Simulation summary

GGA-PBE run on orthorhombic KCsSe₃ [Cmc2₁, no. 36] finished: hole effective mass (harmonic mean over directions) = 2.426 m_e, G_Hill = 6.21 GPa, isotropic Young's modulus in the Voigt–Reuss–Hill (VRH) scheme = 15.82 GPa, highest Γ-point phonon frequency of the simulation cell = 244.9 cm^-1, ΔH_mix relative to Cs₂Se₃ (Cmc21) and K₂Se₃ (Cmc21) = 5.515 meV atom⁻¹, VRH Poisson's ratio = 0.275
LDA run on body-centered cubic gold finished: calculated bandgap = 0.00 eV; vs lab value: Au (Fm-3m): band gap 0 eV (a metal, no gap)
GGA-PBEsol run on monoclinic Ta₃Ge₅Si [C2, no. 5] finished: formation energy = -0.36 eV atom⁻¹
GGA-PBEsol run on Al2Se3 [R3], neutral Al interstitial, 40-atom cell (remark: doubtful) finished: total magnetic moment per cell = 0.496 μB, largest on-site spin moment = 0.024 μB
LDA run on W2GeSi3 [Pm], neutral Si-on-W antisite (next to 2 Ge and 8 Si), 24-atom cell finished: near-Fermi-level density of states (DOS, window half-width ≈ 0.4 eV) = 0.303 states/eV per atom
LDA run on ScBi3S2Se2Te2, sheet (remark: doubtful) finished: hole effective mass (harmonic mean over directions) = 0.708 m_e
TPSS run on kesterite-type copper zinc germanium selenide, manganese dopant on a copper site (site 1 of 2), dopant: Mn, 25% finished: total magnetic moment per cell = 4.094 μB, largest on-site spin moment = 3.791 μB
PBE0@PBE run on (0001) corundum-type indium sulfide surface, film 8.9 angstroms in thickness finished: VBM depth below vacuum = 7.88 eV
GGA-PBE run on face-centered cubic platinum finished: near-Fermi-level density of states (DOS, window half-width ≈ 0.4 eV) = 1.427 states/eV per atom
LDA run on (0001) trigonal AlCoW surface [P3₁12, no. 151], film 10.7 angstroms in thickness finished: ⟨dNN⟩ = 2.480 angstrom, geometric slab thickness excluding atomic radii = 9.294 angstrom, minimum interatomic distance = 2.392 angstrom
PET-OMat-S (machine-learned potential) run on Ta4Nb4C7P [Imm2] finished: G_Hill = 92.91 GPa, isotropic Young's modulus in the Voigt–Reuss–Hill (VRH) scheme = 247.2 GPa, highest Γ-point phonon frequency of the simulation cell = 595.4 cm^-1, ΔH_mix relative to TaNbP₂ (Pmm2) and TaNbC₂ (Pmm2) = 68.86 meV atom⁻¹
GGA-PBEsol run on defect chalcopyrite zinc indium selenide, gallium dopant on a zinc site, doped at 1 in 5, biaxially strained by +0.75% in the (001) plane finished: a-axis lattice constant = 5.718 angstrom, c-axis lattice parameter = 11.50 angstrom, average distance from the dopant site to its 4 nearest neighbors = 2.458 angstrom, change in cell volume per atom = 0.809 %
GGA-PBE run on (100) orthorhombic NiZrSi₂ surface [Pmn2₁, no. 31], film 5.8 angstroms in thickness finished: work function Φ = 4.14 eV
PBE+U run on calcite CaCO3 [R-3c] finished: average high-frequency dielectric constant = 2.722, direction-averaged n(0) = 1.650, refractive index difference ne − no = -0.186; vs lab value: electronic permittivity 2.182 (calcite, along c, extrapolated from visible refractive index, refractive index dispersion), refractive index 1.59 (293 K), size of the birefringence 0.17 (calcite, single crystal, visible light)
r²SCAN+rVV10 run on L12 InAg₃, tin dopant on an indium site, on 1 of 8 sublattice sites finished: energy of substitution = 0.34 eV
SevenNet-0 (machine-learned potential) run on tetragonal Al₂RhRu [P4/mmm, no. 123] (remark: without LO-TO splitting) finished: ω_max(Γ) = 372 cm^-1
LDA run on monoclinic ordered Zr₀.₅Ti₀.₅Cl₄ [P2, no. 3] (remark: doubtful) finished: hole effective mass (harmonic mean over directions) = 1.430 m_e
vdW-DF-C09 run on rhombohedral Fe₂O₃ (ferric oxide) [R3̄c, no. 167], (101̄1) facet, film 7.8 angstroms in thickness finished: work function Φ = 5.10 eV; vs lab value: Fe2O3 (γ, spinel type, Fd-3m): work function 3.9 eV
PBE+D3(BJ) run on CdI2-type magnesium chloride, 2D sheet, 1-layer finished: EA = 2.13 eV
PW91 run on (010) monoclinic Ga₂In₂PAs₃ surface [Cm, no. 8], film 8.2 angstroms in thickness finished: VBM depth below vacuum = 5.01 eV
GGA-PBE run on (010) orthorhombic SnSi₅ surface [Imm2, no. 44], hydrogen-terminated film, 11.9 Å thick finished: EA = 3.66 eV
LDA run on monoclinic AlScIn₂N₄ [Cm, no. 8] finished: atomic volume = 13.6 A^3/atom
GGA-PBEsol run on Sn3GeO8 [Immm], neutral Ge-on-Sn antisite (site 2 of 2), 24-atom cell finished: average nearest-neighbor outward relaxation at the defect site = -0.098 angstrom, largest displacement of a host atom = 0.110 angstrom
GGA-PBEsol run on orthorhombic NiSi (nickel monosilicide) [Pmmn, no. 59] finished: atomic volume = 11.4 A^3/atom; vs lab value: NiSi (Pnma): volume 12.09 Å³/atom (diffraction)
GGA-PBEsol run on LiBiF6 [R-3], Mo substituting for Bi, 1 in 4 (remark: doubtful: it includes the strain energy of another functional's geometry) finished: energy of substitution = -5.51 eV
r²SCAN run on rhombohedral Ge₃C [R3m, no. 160], neutral missing germanium atom (next to 1 C), Ge-rich limit, 28-atom supercell finished: formation energy E_f = 0.23 eV
GGA-PBEsol run on Rb2ZnNiCl6 [P-3], Ba substituting for Rb, 1 in 6 (remark: doubtful) finished: calculated largest energy gap near the Fermi level = 1.462 eV
optB88-vdW run on Si4C [Cm] finished: near-Fermi-level density of states (DOS, window half-width ≈ 0.4 eV) = 0.142 states/eV per atom
r²SCAN run on orthorhombic NaNO₂ (sodium nitrite) [Imm2, no. 44], phosphorus dopant on an oxygen site, on 1 of 16 sublattice sites finished: energy of substitution = 3.69 eV
GGA-PBEsol run on hexagonal Sc₂O₂S (scandium oxysulfide) [P6₃/mmc, no. 194], titanium dopant on a scandium site, dopant: Ti, 25% finished: calculated largest energy gap near the Fermi level = 1.228 eV, calculated gap between the highest occupied and lowest unoccupied levels = 0.000 eV
GGA-PBEsol run on (100) monoclinic W₃Ta₂Ti surface [P2/m, no. 10], film 11.2 angstroms in thickness (remark: doubtful: it includes the strain energy of another functional's geometry) finished: surface energy γ = 3.43 J/m^2
GGA-PBEsol run on trigonal Al₅GaP₃As₃ [P3m1, no. 156], sulfur dopant on a phosphorus site (site 1 of 3), on 1 of 9 sublattice sites (remark: doubtful) finished: total magnetic moment per cell = 0.492 μB, largest on-site spin moment = 0.013 μB